{"compound": "Sn2GeSiO8", "space_group": "C2", "method": "HSE06@PBE", "computed band gap [eV]": 4.4}
{"compound": "In2AsSb", "space_group": "P-4m2", "system": "-1.5% biaxial strain in the (100) plane", "method": "r²SCAN", "computed band gap [eV]": 0.0, "measured": "InAs0.50Sb0.50 (alloy, zinc blende, F-43m): band gap 0.11 eV (film, 5 K, magneto-infrared transmission)"}
{"compound": "PdCu3", "space_group": "Pmmm", "system": "on the lattice of PdNi3", "method": "PBEsol", "computed band gap [eV]": 0.0, "measured": "unstrained PdCu3 (Fm-3m): band gap 0 eV (a metal, no gap)"}
{"compound": "cubic Na3SbSe4", "space_group": "I-43m", "method": "GW (G0W0 from PBE)", "computed band gap [eV]": 2.1}
{"compound": "LiBiGe2O6", "space_group": "P4/mmm", "method": "HSE06+D3(BJ)", "computed band gap [eV]": 2.2}
{"compound": "rhombohedral Ge2Si2C", "space_group": "R3m, rhombohedral", "system": "-2% biaxial strain in the (0001) plane", "method": "optB86b-vdW", "computed band gap [eV]": 0.0}
{"compound": "MgAgAs-type hafnium nickel tin", "system": "-4.5% uniaxial strain along [111]", "method": "optB88-vdW", "remark": "doubtful: the gap is so narrow that the bands may be crossed or inverted", "computed band gap [eV]": 0.1, "measured": "HfNiSn (half-Heusler, F-43m): band gap 0.22 eV (approximate, undoped)"}
{"compound": "hexagonal Ta2NbWC4", "space_group": "P-6m2, hexagonal", "system": "-3% biaxial strain in the (0001) plane", "method": "PBE", "computed band gap [eV]": 0.0}
{"compound": "trigonal SnGeSi", "space_group": "P3m1, trigonal", "system": "-1% uniaxial strain along [11-20]", "method": "PBE+D3(BJ)", "computed band gap [eV]": 0.0}
{"compound": "monoclinic ordered In0.5Ga0.5P0.5As0.5", "space_group": "Cm, monoclinic", "system": "on the lattice of InGaPSb", "method": "PBE", "computed band gap [eV]": 0.0}
{"compound": "tetragonal Sr2MgReS6", "space_group": "I4/m, tetragonal", "method": "PBE", "computed band gap [eV]": 0.0}
{"compound": "6H-SiC", "space_group": "P63mc", "system": "started as P63mc", "method": "r²SCAN", "computed band gap [eV]": 2.4, "measured": "band gap 2.9 eV (6H, 298 K)"}
{"compound": "tetragonal LiVF4", "space_group": "I41md, tetragonal", "system": "+1.2% biaxial strain in the (100) plane", "method": "PBEsol", "computed band gap [eV]": 0.0}
{"compound": "Se", "space_group": "P3121", "system": "+1.5% biaxial strain in the (0001) plane", "method": "LDA", "computed band gap [eV]": 0.3, "measured": "unstrained Se (P3121): band gap 1.8 eV (0 K)"}
{"compound": "w-indium nitride", "system": "+1.5% biaxial strain in the (0001) plane, other dimensions held", "method": "PBE+D3", "computed band gap [eV]": 0.0, "measured": "unstrained InN (wurtzite, P63mc): band gap 0.69 eV (298 K)"}
{"compound": "orthorhombic TiPtSiGe", "space_group": "Pmn21, orthorhombic", "system": "+1% uniaxial strain along [100]", "method": "SCAN", "computed band gap [eV]": 0.0}
{"compound": "CaSrHf2O6", "space_group": "P4/mmm", "method": "HSE06@PBE", "computed band gap [eV]": 5.6}
{"compound": "NaGaSeTe", "space_group": "P-6m2", "system": "on the lattice of InGaSeTe", "method": "HSE06", "computed band gap [eV]": 0.0}
{"compound": "monoclinic Y2GeSiO7", "space_group": "Pm, monoclinic", "system": "+2% biaxial strain in the (001) plane", "method": "HSE06@PBE", "computed band gap [eV]": 5.9}
{"compound": "trigonal GeBi2Sb2Te7", "space_group": "P-3m1, trigonal", "system": "+1% biaxial strain in the (0001) plane", "method": "HSE06@PBE", "remark": "doubtful: the step to a band edge, which was taken from another method's bands, may not hold here", "computed band gap [eV]": 0.4}
{"compound": "orthorhombic LiLaZnAs2", "space_group": "Pmmm, orthorhombic", "system": "at 5 GPa", "method": "AM05", "computed band gap [eV]": 0.0}
{"compound": "rhombohedral ordered Ta0.8Nb0.2C", "space_group": "R-3m, rhombohedral", "method": "PBE", "computed band gap [eV]": 0.0}
{"compound": "monoclinic Sc3Ga2AlN6", "space_group": "Cm, monoclinic", "system": "at 16 GPa", "method": "LDA", "computed band gap [eV]": 1.7}
{"compound": "trigonal Nb5MoC3N3", "space_group": "P3m1, trigonal", "system": "+1.5% biaxial strain in the (0001) plane", "method": "LDA+SOC", "computed band gap [eV]": 0.0}